Calculated properties

Within HSE12s, a neutral Sr vacancy in SrPdIn in P-6m2 (36-atom cell) is found to have a density of states within about 0.4 eV of the Fermi level of 0.521 states/eV per atom. HfTe4 in P4/mcc was studied in r²SCAN+SOC, where its density of states within about 0.4 eV of the Fermi level equals 0.213 states/eV per atom. Within DD-r²SCANH, neutral Hg_Cd (site 1 of 2) in ordered Cd₀.₇₅Hg₀.₂₅Se in Pmc2₁ (calculated in a cell of 32 atoms) is found to have a theoretical widest gap near the Fermi level of 1.202 eV and a theoretical gap between filled and empty levels of 1.202 eV. Within DFT-r2SCAN, Ta₂P in I4/mcm is found to have a density of states within about 0.4 eV of the Fermi level of 0.574 states/eV per atom. Within DFT-r2SCAN, a freestanding sheet of CoTeBr in C2/m (number of layers: 3) is found to have an electron affinity of 4.44 eV. L12 PtFe₃ was studied in DFT-r2SCAN, where its density of states within about 0.4 eV of the Fermi level equals 0.788 states/eV per atom, its spin polarisation near the Fermi level equals -76.55 % and its largest spin moment on one atom equals 3.143 μB. Measurements on it find an ordered moment of 2.7 μB (for Fe). Within DFT-PBEsol, Ca4AuAg2In in R-3m is found to have a density of states within about 0.4 eV of the Fermi level of 0.592 states/eV per atom. Within vdW-DF-cx, Sn₃CuAu in P1̄ (remark: doubtful: it includes the strain energy of another functional's geometry) is found to have a formation energy of -0.10 eV/atom. Within DFT-PBEsol, InAuSb in P3m1 is found to have a density of states within about 0.2 eV of the Fermi level of 0.519 states/eV per atom and a mean Fermi velocity of 9.976 10⁵ m/s. Within SevenNet-0 (machine-learned potential), ordered Ba₀.₅Sr₀.₅Ge₂Sb₂ in P2/m is found to have a volume of 30.6 Å³/atom. Within MS2, SnSrS₂ in Cm (remark: doubtful: it includes the strain energy of another functional's geometry) is found to have a formation energy of -1.38 eV/atom. Within DFT-r2SCAN, a neutral Cu vacancy (4-fold site) in Cu4GaP10 in R3m (30-atom cell) is found to have a mean outward shift of the defect site's first shell of neighbours of -0.105 Å and a largest shift of a host atom of 0.106 Å.